According to DFT-PBEsol, a B(Si) center (site 1 of 3) in SnSi₃Ge₄ (space group Cm, no. 8) (on 1 of 12 sublattice sites) has a substitutional energy of 0.7 eV.
According to MACE-MPA-0 (machine-learned potential), cubic Heusler Mn3Ge (space group Fm-3m) has a V/N of 12 Å³/atom.
According to DFT-PBE, FeNi4 (space group C2/m) has an E_f of 0.0 eV per atom.
At the DFT (r2SCAN) level, CaSrN (space group P2/m, no. 10) shows a minimum nearest-neighbour distance of 2.419 Å.
According to PET-OMAD-S (machine-learned potential), Si₄GeCSn₂ (space group Cm, no. 8) has an E_f of 0.3 eV per atom.
According to HSE06@PBE, the (001) surface of CdAs (space group Pbca, no. 61) (4.1 Å thick film) has a CBM depth below vacuum of 3.4 eV.
According to MACE-MPA-0 (machine-learned potential), TiGeSi2N4O2 (space group P1) has an E_f of -1.4 eV per atom.
At the DFT-PBE level, GaScAl₂O₆ (space group Cm, no. 8) (remark: doubtful) shows an orientationally averaged effective hole mass (harmonic average) of 2.815 m0.
At the WC level, the (10-11) surface of Hf2P2S (space group P-3m1) (12.4 Å film) (remark: doubtful: it includes the strain energy of another functional's geometry) shows a specific surface energy of -0.2 J m⁻².
At the DFT-PBEsol level, Bi substituting for Sn in GeSiCSn (space group P3m1) (1 in 9) shows a substitutional energy of 1.4 eV.
According to rev-vdW-DF2, SnCdI₃Br (space group Cm, no. 8) has a V/N of 37 Å³/atom.
According to DFT-PBEsol, ScNbB2 (space group Pmn21) has a DOS near E_F (about ±0.4 eV) of 0.550 states/eV per atom.
At the PBE+D3(BJ) level, MgP₂TiS₆ (space group C2, no. 5) (remark: not the ground state) shows a net magnetic moment μ of 0.2 μB per atom.
According to SevenNet-0 (machine-learned potential), Ga₃NO₃ (space group P6₃/m, no. 176) has a V/N of 14 Å³/atom.
In the lab, the (10-10) surface of ZnO (P63mc) shows an ionisation energy of 7.82 eV ((10-10) face). According to DFT-PBE, the (101̄0) surface of wurtzite ZnO (5.6 Å thick film) has a VBM depth below vacuum of 5.9 eV.
According to optB88-vdW, Ga5N2SbAs2 (space group P1) (remark: doubtful) has a DOS near E_F (about ±0.4 eV) of 0.014 states/eV per atom.
At the HSE06@PBE level, a Ta(Nb) center in a sheet of ReNbS₄ (x_Ta = 16.7%) shows a CBM depth below vacuum of 4.1 eV.
At the RPBE level, a Ga(Te) (q = 0) center in Ga₄TeSe₂S (space group P3m1, no. 156) (cell size N_atoms = 32) (remark: doubtful: the moment doesn't fit the electron count, so bands are partly filled on this k-mesh) shows a total spin magnetic moment of the cell of 0.772 μ_B and a largest atomic spin magnetic moment of 0.046 μ_B.
At the DFT (r2SCAN) level, NiZnSe2 (space group R-3m) shows an E_f of -0.3 eV per atom.
At the DFT-PBEsol level, Ta substituting for Nb in Ti2Nb2CN3 (space group I4/mmm) (1 in 8) shows a unit-cell parameter a of 4.331 Å, a unit cell dimension c of 8.615 Å, an average of the 6 shortest interatomic distances from the doping site of 2.148 Å and a volume change per atom of 0.017 %.
According to DFT-PBEsol, the (100) surface of MgNiF4 (space group Cmmm) (9.9 Å film) has a largest atomic spin magnetic moment of 1.727 μ_B.
Experiment gives Na3Bi (monolayer (single triple layer), (001) oriented, P63/mmc) a band gap of 0.44 eV (monolayer, film, 5 K, scanning tunnelling spectroscopy). According to PBE0, Na3Bi (space group Fm-3m) has a theoretical max. energy gap near E_F of 0.996 eV and a theoretical energy gap between occupied and unoccupied states of 0.996 eV.
According to LAK, the (010) surface of MgCd2SeTe2 (space group Cm) (11.2 Å film) has a VBM depth below vacuum of 5.9 eV.
At the revPBE level, a V(N) (q = 0) center (next to 1 Al and 3 Ga) in Al₂GaN₃ (space group P3m1, no. 156) (cell size N_atoms = 24) (remark: doubtful) shows a total spin magnetic moment of the cell of 0.097 μ_B and a largest atomic spin magnetic moment of 0.019 μ_B.